AgScBr4 [No. 10], two-dimensional structure, 2 layers thick / PBE+D3(BJ) / calculated Eg 1.3 eV
Ga2InAs3 [No. 156], (11-20) slab, 4.2 Å thin film / SevenNet-l3i5 (machine-learned potential) / surface energy γ 0.4 J/m²
HgPb3SeTe3 [No. 38], (010) slab, 12.1 Å thin film / PBEsol / surface energy γ 0.3 J/m²
zinc-blende Si0.5Ge0.5 [No. 216], (110) slab, 7.9-Å-thick slab passivated with hydrogen / PBE / z_max − z_min of the non-H nuclei in the slab 5.885 Å / minimum interatomic distance excluding H atoms 2.410 Å
fluorite-type Sn2Pt / LDA / V/N 22 Å3/atom; vs experimental value: volume 22.19 Å³/atom (diffraction)
epsilon-GaTe, two-dimensional structure, 2 layers thick / HSE06 / calculated Eg 1.5 eV; vs experimental value: GaTe (C2/m): band gap 1.67 eV (nanostructure, 4 layers, room-temperature photoluminescence peak)
Fe2Co3Ni3 [Pmmm] / MEAM (force field) / VRH shear modulus G 88.15 GPa / E_VRH 231.1 GPa
AlTi3C [No. 166], P dopant on a C site, substituted fraction x = 1/7 / r2SCAN+D3(BJ)-ATM (remark: doubtful: it includes the strain energy of another functional's geometry) / substitution energy 1.7 eV
CoFeB2 [No. 31] / PBEsol / electronic density of states near the Fermi level (within about 0.4 eV) 0.683 states/eV per atom / near-EF spin polarization -51.11 % / maximum atom-resolved spin moment 1.065 μ_B
Mo4O2Se3Te3 [Pm] / rev-vdW-DF2 / E_f -0.7 eV atom⁻¹
MoWTa [No. 42], (100) slab, 7.9 Å thin film / PBEsol / surface energy γ 3.8 J/m²
ordered Pt2Ge0.5Si0.5 [No. 12], (010) slab, 4.0 Å thin film / PBE / mean nearest-neighbor separation 2.419 Å / vertical distance between the film's topmost and bottommost nuclei 2.195 Å / min. internuclear distance 2.390 Å
ordered Mg0.5Zn0.5O [No. 166] / LDA / calculated direct gap Eg,dir 3.194 eV; vs experimental value: Mg0.5Zn0.5O (alloy, P63mc): band gap 4.5 eV (film)
FeMnNi2 [No. 123], (110) slab, 3.7 Å thin film / PBE / mean nearest-neighbor separation 2.436 Å / vertical distance between the film's topmost and bottommost nuclei 2.108 Å / min. internuclear distance 2.405 Å
Fe, (111) film, about 8 Å thick, with Ru for the outermost Fe / PBE / electronic density of states near the Fermi level (within about 0.2 eV) 1.151 states/eV per atom / near-EF spin polarization 10.15 % / maximum atom-resolved spin moment 1.291 μ_B
AlCuCoTi [No. 25], (110) slab, 6.5 Å thin film / LDA / WF 4.6 eV
SnNi2Sc2Te [No. 160], neutral Sc vacancy (site 1 of 2), 24-site supercell / PBEsol / average displacement of first-nearest-neighbor atoms away from the defect site -0.020 Å / maximum host-atom displacement Δr_max 0.067 Å
FeB-type NiY, (010) slab, 6.1 Å thin film / PBE / electronic density of states near the Fermi level (within about 0.2 eV) 0.657 states/eV per atom
Fe2BiTiO6 [No. 146] / SevenNet-l3i5 (machine-learned potential) (remark: not the ground state) / c44 16.94 GPa / ω_max(Γ) of the simulation cell 579.6 cm-1 / isotropic Poisson ratio (VRH) 0.390 / speed of sound (longitudinal, polycrystalline) 5.215 km/s / aggregate shear-wave velocity VS 2.213 km/s / Debye temperature derived from elastic moduli 323.6 K
Cs5AgSe3 [P31m], neutral Ag-on-Cs antisite (3-fold site), 27-atom cell / PBE / average displacement of first-nearest-neighbor atoms away from the defect site -0.730 Å / maximum host-atom displacement Δr_max 0.757 Å
Al5Ni2 [No. 194] / EAM (force field) (remark: doubtful: it relaxed to a cell whose proportions differ from the given one's by over 8%) / K0 86 GPa
ordered MgSe0.5S0.5 [No. 123] / PBEsol+D3(BJ) / mean electronic dielectric constant ε∞ 6.102
Bi2In2Ca5Sr3 [No. 42] / PET-OMat-S (machine-learned potential) / K0 25 GPa
AgCuAl2 [R3m] / r²SCAN / electronic density of states near the Fermi level (within about 0.2 eV) 0.273 states/eV per atom
GaS [R3m], sheet, 2 layers / HSE06@PBE / valence band maximum below the vacuum level 6.4 eV; vs experimental value: GaS (P63/mmc): ionisation energy 6.5 eV
NiPdGe [No. 129], (100) slab, 5.4 Å thin film / PBE / WF 4.4 eV
In2Al3P3As2 [R3m] / HSEsol / calculated direct gap Eg,dir 2.254 eV
antifluorite Na2S [Fm-3m], (111) surface, 3.8 Å film / r²SCAN / valence band maximum below the vacuum level 4.1 eV
GeSSe [No. 156], two-dimensional structure, layer count 1 / RPBE+D3 / energy of cleavage 0.3 J/m²
fcc LaH3, (110) slab, 5.8 Å thin film / PET-OMat-S (machine-learned potential) / surface energy γ 0.9 J/m²
MoTiSi2 [No. 31], neutral Si vacancy (next to 3 Mo, 2 Si and 4 Ti), 32-site supercell / PBEsol / electronic density of states near the Fermi level (within about 0.4 eV) 0.649 states/eV per atom
ordered In0.75Al0.25Te [No. 63] / r²SCAN / density 5.514 g cm⁻³ / mean nearest-neighbor separation 2.844 Å / a 12.38 Å / lattice constant b 6.988 Å / c-axis lattice parameter 12.28 Å / average distance from Al to its 4 nearest neighbors 2.650 Å